Calculated properties

* Lu3ScHfN4 (space group Cm): PET-OMat-S (machine-learned potential) volume 14.2 Å³ per atom
* Ag3PO4 (space group P-43n): SCAN onset of strong absorption (10 per μm) 4.111 eV, reflectance at 589 nm 13.01 %, refractive index at 589 nm 2.126, extinction coefficient at 589 nm 0.065, refractive index at 193 nm 2.008, extinction coefficient at 193 nm 0.972 [experiment: refractive index 1.975 (powder, at 589 nm, grain immersion in index oils)]
* orthorhombic Hf₄CoCu₃ (space group Pmm2): PET-OMat-S (machine-learned potential) formation energy -0.21 eV per atom
* tetragonal Ti₂Co₄GaAl (space group P4/mmm), P4/mmm atomic arrangement with 100% mixed pairs: DFT (r2SCAN) net magnetic moment 0.25 μB per atom
* C4H8I4Sn (space group P-421c): r2SCAN+D3(BJ)-ATM volume 18.8 Å³ per atom [experiment: volume 19.25 Å³/atom (298 K, diffraction)]
* tetragonal FePt₄Zn (space group P4/mmm): DFT (r2SCAN) bulk modulus 225 GPa
* ZrCrAs (space group Pnma): DFT (r2SCAN) transverse speed of sound in a polycrystal 3.432 km/s, elastic Debye temperature 441.7 K
* monoclinic GaAl₂Te₃ (space group C2/m): SevenNet-0+D3(BJ) (machine-learned potential) bulk modulus 18 GPa
* orthorhombic CdMnSSe (space group Pmm2), ferromagnetic: hybrid DFT (HSE06) (remark: doubtful: it includes the strain energy of another functional's geometry) formation energy -0.91 eV per atom
* Ba3Zn2Pb2Ge2 (space group Cm): DFT (r2SCAN) volume 31.2 Å³ per atom
* rhombohedral CdPb₄S₄Se (space group R3m), ε_[112̄0] = +2.25%, uniaxial: SevenNet-0 (machine-learned potential) energy relative to the unstrained cell 1.553 meV/atom, uniaxial stress, positive in tension 0.839 GPa
* NbMoTe₄, freestanding sheet: DFT-PBEsol formation energy -0.34 eV per atom
* cubic LuCu₆Se₈ (space group Fm3̄m): PET-OMat-S (machine-learned potential) volume 26.6 Å³ per atom
* tetragonal BaRu₂GeP (space group I4mm): BLYP density of states within about 0.2 eV of the Fermi level 0.458 states/eV per atom
* cubic Ba₃PbO₅ (space group P4̄3m): MS2 formation energy -2.06 eV per atom
* monoclinic PbSn₅Te₆ (space group C2/m): DFT (r2SCAN) (remark: doubtful: the gap is so narrow that the bands may be inverted) mean electron effective mass 0.12 electron masses
* CsRb3Gd4S8 (space group R-3m): DFT (r2SCAN) computed band gap 2.34 eV
* TiMo15 (space group Pm-3m): DFT-PBEsol (remark: doubtful) density of states within about 0.4 eV of the Fermi level 0.528 states/eV per atom
* Na3ScCl6 (space group R-3), on the lattice of Na3LuCl6: hybrid DFT (HSE06) computed band gap 5.81 eV
* W2B3 (space group Imm2), +1% biaxial strain in the (100) plane, other dimensions held: r2SCAN-L density of states within about 0.2 eV of the Fermi level 0.270 states/eV per atom
* cubic HfMnRhCo (space group F4̄3m): DFT (r2SCAN) elastic Debye temperature 338.8 K
* LaMo2SiGeC (space group P4mm): PET-OMat-S (machine-learned potential) lowest optical phonon at the zone centre (negative if imaginary) 117.2 cm⁻¹
* cubic TiOsFeAl (space group F4̄3m), ε_biax = +3.6% in the (001) plane: OFR2 density of states within about 0.2 eV of the Fermi level 0.780 states/eV per atom, mean Fermi velocity 2.419 10⁵ m/s, spin polarisation near the Fermi level -74.05 %, largest spin moment on one atom 1.076 μB, energy relative to the unstrained cell 33.64 meV/atom, mean in-plane stress, positive in tension 11.25 GPa
* monoclinic Cu₂HgZrS₂Te₂ (space group C2), ε_[001] = -1.5%, uniaxial: hybrid DFT (HSE06) longest distance from S to its first shell of neighbours 2.645 Å, mean transverse strain 0.621 %
* C4H4N8 (space group P21/c), at 4 GPa: r2SCAN+D3(BJ) (remark: without LO-TO splitting) highest zone-center phonon frequency 3328 cm⁻¹
* tetragonal lead sulfide (space group I4/mmm): DFT-PBEsol volume 25.6 Å³ per atom [experiment: PbS (Fm-3m): volume 25.98 Å³/atom (200 K, diffraction)]
* orthorhombic Y₂TaN₃O (space group Immm): hybrid DFT (HSE06) (remark: without LO-TO splitting) highest zone-center phonon frequency 776 cm⁻¹
* rhombohedral LuZnPO (space group R3̄m): DFT-PBEsol mean electron effective mass 0.33 electron masses
* Ti5WNi4 (space group P4/mmm): MACE-MPA-0 (machine-learned potential) shear modulus (Hill average) 36.88 GPa, Young's modulus (Hill average) 102.0 GPa, elastic constant C11 191.1 GPa, elastic constant C12 146.7 GPa, elastic constant C13 120.4 GPa, elastic constant C33 160.2 GPa
* tetragonal Hg₃S₂Se (space group P4̄m2), P4̄m2 atomic arrangement with 22% mixed pairs: DFT (r2SCAN) volume 27.3 Å³ per atom
* tetragonal Ti₄FeAl₅ (space group P4/mmm): DFT-PBEsol lattice constant a 2.817 Å, lattice constant c 18.81 Å, density 4.253 g/cm³, mean distance to the nearest neighbour 2.698 Å
* tetragonal Cs₂FeH₄ (space group I4/mmm): DFT-PBEsol largest spin moment on one atom 2.027 μB